Computed values

rock-salt potassium hydride by r2SCAN → volume 23 Å³ per atom [expt.: volume 23.15 Å³/atom (diffraction)]